GGA-PBE predicts that rhombohedral TaNb₅N₆ (space group R32, rhombohedral) has a calculated energy gap of 0.00 eV.

GGA-PBE predicts that hexagonal TaWCo₆ (space group P-6m2, hexagonal) (+2.4% uniaxial strain along [11-20]) has a calculated energy gap of 0.00 eV.

GW (G₀W₀@PBE) predicts that rutile (TiO₂) (+3.6% biaxial strain in the (001) plane) has a calculated energy gap of 3.26 eV. Experiment gives unstrained TiO2 (rutile, P42/mnm) a band gap of 3.0 eV.

B3LYP gives B1 AlN a calculated energy gap of 6.36 eV. In experiments on AlN (wurtzite, P63mc), the band gap is 6.02 eV (298 K).

PW91 predicts that tetragonal TaNbO₅ (space group I4mm, tetragonal) has a calculated energy gap of 1.20 eV.

PBE0@PBE gives sinoite (Si₂N₂O) (+1% biaxial strain in the (001) plane, other dimensions held) a calculated energy gap of 6.98 eV.

GGA-PBE predicts that M'-LuTaO4 (space group P2/c) has a calculated energy gap of 4.06 eV.

RPBE predicts that tetragonal LaPd₂As₂ (space group I4/mmm, tetragonal) has a calculated energy gap of 0.00 eV. Measurements on LaPd2As2 (I4/mmm) find a band gap of 0 eV (ThCr2Si2 type, collapsed tetragonal, a metal, no gap).

r²SCAN gives ZnCdIn4Se8 (space group C2) (-1% uniaxial strain along [001]) a calculated energy gap of 1.40 eV.

PBE0@PBE predicts that cubic ordered Ga₀.₇₅Al₀.₂₅N (space group P-43m, cubic) (-1% biaxial strain in the (001) plane) has a calculated energy gap of 4.36 eV. When Ga0.75Al0.25N (alloy, P63mc) is measured, the band gap is 3.95 eV (film, 106 nm, 300 K, spectroscopic ellipsometry).

GGA-PBE predicts that monoclinic Tl₂Y₂S₃O (space group Pm, monoclinic) (on the lattice of K2Y2S3O) has a calculated energy gap of 1.41 eV.

PBE0@PBE gives trigonal CdHgZnS₃ (space group P3m1, trigonal) (+2% biaxial strain in the (0001) plane, other dimensions held) a calculated energy gap of 2.01 eV.

r²SCAN0 predicts that zircon-type BNbO₄ has a calculated energy gap of 5.15 eV.

HSEsol gives orthorhombic ordered W₀.₂₅Mo₀.₇₅Te₂ (space group Imm2, orthorhombic) (at 1.5 GPa) a calculated energy gap of 1.07 eV.

r²SCAN predicts that rhombohedral SiC (space group R3m, rhombohedral) has a calculated energy gap of 1.75 eV. Experiment gives SiC (4H, P63mc) a band gap of 3.26 eV (indirect).

GGA-PBE predicts that tetragonal LaMn₂Ge₂ (space group I4/mmm, tetragonal) has a calculated energy gap of 0.00 eV.

PBE0@PBE predicts that hexagonal Ca₂H₃PO₆ (space group P-62m, hexagonal) (+2.4% uniaxial strain along [0001]) has a calculated energy gap of 4.24 eV.

GGA-PBEsol gives SnSi3 (space group R3m) (+4.5% biaxial strain in the (0001) plane, other dimensions held) a calculated energy gap of 0.00 eV.

r²SCAN gives tetragonal Sr₂HfRuO₆ (space group P4/mbm, tetragonal) a calculated energy gap of 0.00 eV.

HSE06@PBE gives CsLiTa2O6 (space group Amm2) a calculated energy gap of 4.50 eV.

HSE06@PBE gives Sr3HfZr2O9 (space group P4/mmm) a calculated energy gap of 5.29 eV.

WC gives a 2D sheet of ordered In₀.₅Ga₀.₅O a calculated energy gap of 0.73 eV.

PBE+D3(BJ) gives monoclinic Na₂Au₂PbGe (space group Cm, monoclinic) (+1.5% biaxial strain in the (001) plane) a calculated energy gap of 0.00 eV.

r²SCAN predicts that SrCaTi2O6 (space group P4/mmm) (at 8 GPa) has a calculated energy gap of 2.37 eV.